Q: What does HSEsol give for alpha-beryllium sulfate?
A: The cell parameter a is 4.515 Å and the lattice parameter c is 6.884 Å.
In experiments on it, a = 4.49, c = 6.9 Å (diffraction).

Q: What does B3LYP give for inverse perovskite lithium barium fluoride?
A: The formation energy is -3.8 eV/atom.

Q: What does RPBE give for Ba3V2O8 in R-3m (remark: the highest of several in any direction)?
A: The ωLO(Γ) is 888 cm⁻¹.

Q: What does vdW-DF2 give for monoclinic rubidium tetrachloroaurate (RbAuCl4) in #15?
A: The formation energy is -1.2 eV/atom.
Experiment gives it a formation enthalpy of -614 kJ/mol, or -1.06 eV/atom (isoperibol solution calorimetry).

Task: estimate the r²SCAN+rVV10 result for cubic GaMo4S8.
Answer: mean atomic volume 18 Å³/atom
As measured, it has a volume of 17.77 Å³/atom (diffraction).

Q: What does vdW-DF-cx give for spinel cadmium chromium selenide?
A: The magnetic moment per atom is 0.9 μB per atom.
Experimentally, it has a saturation moment per atom of 0.854 μB (spinel).

Q: What does DFT-LDA give for Nd3Te4 in I-43d?
A: The formation energy is -1.5 eV/atom.

Task: estimate the DFT-LDA result for vacancy-ordered double perovskite cesium hexabromostannate in #225.
Answer: formation energy -1.3 eV/atom

Q: What does DFT-LDA give for B-type samarium oxide?
A: The mean atomic volume is 14 Å³/atom.
In the lab, Sm2O3 (C2/m) shows a volume of 14.97 Å³/atom (diffraction).

Q: What does GGA-PBE give for MgTe2O5 in Pbcn?
A: The calculated direct band gap is 2.41 eV.

Q: What does vdW-DF-cx give for perovskite NaOsO3?
A: The shear modulus of a randomly oriented polycrystal is 92.1 GPa, the Young's modulus (isotropic average) is 231 GPa, the isotropic Poisson ratio ν is 0.256, the C11 is 280 GPa, the C12 is 69.7 GPa and the C13 is 144 GPa.

Task: estimate the GGA-PBEsol result for CrB-type yttrium monosilicide.
Answer: mean atomic volume 21 Å³/atom

Q: What does MS2 give for δ-tantalum nitride in #225?
A: The cell parameter a is 4.379 Å.
Experimentally, it has a = 4.336 Å (δ, NaCl type, 298 K).

Q: What does r²SCAN+rVV10 give for fluorite-type CoSi2 in Fm-3m?
A: The vL is 7.77 km s⁻¹, the transverse sound velocity vt is 3.96 km s⁻¹ and the Debye temperature is 566 K.
Experiment gives it a Debye temperature of 510 K.

Task: estimate the r²SCANh result for γ-titanium aluminide.
Answer: spin moment per Ti atom 1.01 μ_B

Q: What does vdW-DF2 give for rock-salt manganese(II) oxide?
A: The calculated electronic band gap is 1.0 eV.
Measurements on MnO (Fm-3m) find a band gap of 3.6 eV.

Q: What does HSE give for CsCl-type LaAg?
A: The cell parameter a is 3.840 Å.
As measured, it has a = 3.814 Å (CsCl type, polycrystal, 298 K, X-ray diffraction).

Task: estimate the r²SCAN+D4 result for hexagonal Ti2AlN in #194.
Answer: C33 317 GPa, C44 141 GPa and C66 136 GPa

Q: What does BLYP give for monoclinic nickel tungstate?
A: The spin moment per Ni atom is 1.52 μ_B.
Experiment gives it an ordered moment of 2.25 μB (single crystal, for Ni, single-crystal neutron diffraction).

Q: What does HSE give for L21 Ru2MnGa?
A: The cell parameter a is 5.983 Å.
As measured, Ru2MnGa (Fm-3m) has a = 5.992 Å (L21, 298 K).

Task: estimate the vdW-DF2 result for pyrite-type SiP2 in Pa-3.
Answer: formation energy 0.1 eV/atom

Q: What does r²SCAN+rVV10 give for orthorhombic YNiGe3 in #65?
A: The cell parameter a is 4.058 Å, the b is 21.435 Å and the lattice parameter c is 4.064 Å.
In the lab, it shows a = 4.054, b = 21.52, c = 4.062 Å (orthorhombic SmNiGe3-type, 300 K, Cmmm setting, powder x-ray diffraction with Si reference, on the paper's own axes).

Q: What does GGA-PBE give for half-Heusler TiCoSb in F-43m?
A: The bulk modulus K is 142 GPa.

Task: estimate the optB88-vdW result for normal spinel magnesium aluminate.
Answer: C33 265 GPa, C44 145 GPa and C66 145 GPa
In the lab, it shows a C44 of 154.8 GPa (spinel, single crystal, 298 K, adiabatic, synthetic crystal, ultrasonic pulse-echo-overlap).